Formula, Space group, Case, Theory, Result, observed
Ba2LuBiO6, Fm-3m, -, r2SCANh, average volume per atom 15.4 A^3/atom, -
LaH₂S₂I, P2₁/m, -, HSE06, calculated band gap Eg 3.40 eV, -
Li₃Ru, Cmcm, -, r2SCAN, formation energy 0.58 eV/atom, -
NaErCl₄, P2/c, -, PBE, formation energy -2.18 eV/atom, -
EuSiN2, P21/c, -, r2SCAN, formation energy -1.38 eV/atom, -
UNi₂Si₃, I4/mmm, -, r2SCAN, volumetric mass density 8.07 g cm⁻³; signed distance to the hull of all other phases (positive above) 43 meV atom⁻¹; cohesive energy 5.36 eV/atom; N(EF) 0.55 per eV per atom, -
CeGdNi₂, Amm2, -, r2SCAN, average volume per atom 20.3 A^3/atom, -
Be3WN4, Pmn21, -, r2SCAN, magnetization M 0.00 μB/atom, -
CsAlMo₂O₈, P3̄, -, r2SCAN, shear elastic modulus 19.7 GPa; modulus of elasticity 42 GPa, -
TlHg₃O₂F₃, C2/c, -, r2SCAN+rVV10, calculated band gap Eg 1.35 eV, -
Ti₂Co₄SnSi, R3̄m, transition: Curie, "PBE force theorem, mean field", Curie temperature TC in the mean-field approximation (force theorem) 503 K, -
RbCuO, Cmcm, -, HSE06, calculated band gap Eg 2.25 eV, -
BaGe2S4, C2/m, -, r2SCAN, volumetric mass density 3.07 g cm⁻³; cohesive energy 3.97 eV/atom, -
Rb2LiAlF6, R-3m, -, PBE, formation energy -3.17 eV/atom, -
Sr₄Ca₂Au₂Pb, Immm, -, r2SCAN, volumetric mass density 5.46 g cm⁻³; signed distance to the hull of all other phases (positive above) 53 meV atom⁻¹; cohesive energy 2.94 eV/atom; N(EF) 0.59 per eV per atom, -
TlBi₂InTe₄, R3̄m, -, HSE06, calculated band gap Eg 0.19 eV, -
α-LiN₃, -, -, PBE, volumetric mass density 1.78 g cm⁻³; cohesive energy 4.47 eV/atom, density 1.83 g/cm³ (298 K)
Ta₅Co₃B, P6₃/mcm, -, PBE, average volume per atom 14.3 A^3/atom, -
Ba₃WB₂O₉, Cm, -, r2SCAN, average volume per atom 14.3 A^3/atom, -
Tl₂Cu₂SnS₄, Ibam, -, r2SCAN, average volume per atom 23.0 A^3/atom, "volume 22.58 Å³/atom (175 K, diffraction)"
Pb2SbO3Cl, R3, -, HSE06+D3, average volume per atom 21.8 A^3/atom, -
α-NO₂, -, -, r2SCAN+D4, volumetric mass density 2.01 g cm⁻³; signed distance to the hull of all other phases (positive above) -67 meV atom⁻¹, "density 1.979 g/cm³ (solid, 78 K)"
cubic BaPbO₃, -, -, PBE, average volume per atom 16.5 A^3/atom, BaPbO3 (C2/m): volume 15.47 Å³/atom (diffraction)
Sm₂S₂IBr, Pc, -, PBE, volumetric mass density 5.43 g cm⁻³; signed distance to the hull of all other phases (positive above) 31 meV atom⁻¹, -
hexagonal Nb₅Ge₃, -, -, r2SCAN, formation energy -0.48 eV/atom, -
Na2NiFeO4, P-1, -, r2SCAN+U, maximum local magnetic moment 3.97 Bohr magnetons; saturation magnetic polarisation Js 0.00 T; magnetic energy difference ΔE = E_other − EFM (lowest-energy other order) -21 meV per magnetic atom, -
montroydite (HgO), -, -, r2SCAN, compression modulus 41 GPa, "bulk modulus 44 GPa (powder, high-pressure X-ray diffraction)"
UPdAs, C2/m, -, r2SCAN, magnetic energy difference ΔE = E_other − EFM (lowest-energy other order) 34 meV per magnetic atom, -
SrHg2ZnO4, I222, -, HSEsol, magnetization M 0.00 μB/atom, -
Sc₃CoNi₂Sb₃, Imm2, -, r2SCAN, magnetization M 0.00 μB/atom, -
Pt4AlSi, P4/nmm, -, PBEsol, average volume per atom 15.5 A^3/atom, -
MgFe₃O₆, R3, -, r2SCAN+U, average volume per atom 10.0 A^3/atom, -